B2 CaCd in Pm-3m; PET-OMAD-S (machine-learned potential); longitudinal speed of sound in a polycrystal 3.635 km/s; transverse speed of sound in a polycrystal 2.045 km/s; elastic Debye temperature 226.6 K
O3-NaCoO$_2$ in #166, 7.5 GPa; GGA-PBEsol; lowest optical phonon at the zone centre (negative if imaginary) 225.2 cm⁻¹; mean lattice thermal conductivity at 300 K 46.49 W/(m K); lattice thermal conductivity across the c axis at 300 K 60.38 W/(m K); lattice thermal conductivity along the c axis at 300 K 18.69 W/(m K); mean lattice thermal conductivity at 300 K with a single isotope of each element 46.52 W/(m K); vs observed: NaCoO2 (R-3m) at ambient pressure: thermal conductivity = 37 W/(m K) (in the basal plane, 300 K)
InGaN2 in R3m, +1% uniaxial strain along [0001], other dimensions held; GFN1-xTB (tight binding); energy relative to the unstrained cell 0.691 meV/atom; uniaxial stress, positive in tension 1.481 GPa
ZrSiO4 in I41/amd; GGA-PBEsol; bulk modulus 221 GPa; vs observed: bulk modulus = 229.3 GPa (single crystal, 295 K, Voigt-Reuss-Hill average of measured adiabatic elastic constants)
tetragonal SrC$_2$ in #139; GGA-PBE; volume 19.2 Å³/atom; vs observed: volume = 19.09 Å³/atom (diffraction)
B$_2$AsSb in #160, under uniaxial strain of +0.75% in the [0001] direction; GGA-PBEsol; bulk modulus 116 GPa
MoSi2-type OsAl$_2$, biaxially strained by -1% in the (110) plane; HSE06@PBE; theoretical band gap 0.89 eV
KZnP in P63/mmc; r²SCAN; formation energy -0.59 eV/atom
HfZrN$_2$ in #160; rVV10; density of states within about 0.2 eV of the Fermi level 0.356 states/eV per atom; mean Fermi velocity 6.070 10⁵ m/s
AlBAs$_2$ in #160; GGA-PBE; volume 18.7 Å³/atom
Li2CN2 in I4/mmm, +2% uniaxial strain along [001]; HSE06@PBE; theoretical smallest direct gap 4.875 eV
NbP in #63; GGA-PBEsol; phonon-limited resistivity at 300 K 28.5 μΩ cm; vs observed: NbP (I41md): resistivity = 73 μΩ cm (300 K)